First-principles data

1. Co2As2O7 (space group P-31m): r2SCAN+U volume 13.6 Å³ per atom [experimental value: Co2As2O7 (P-1): volume = 11.81 Å³/atom (295 K, diffraction)]
2. EuHfO3 (space group R-3c): HSE theoretical band gap 2.30 eV
3. Cs2CuAs2O7 (space group Imm2): r²SCAN largest atomic moment 0.67 μB, magnetisation 0.00 T
4. CaRuAl2 (space group Cmcm): r²SCAN bulk modulus 55 GPa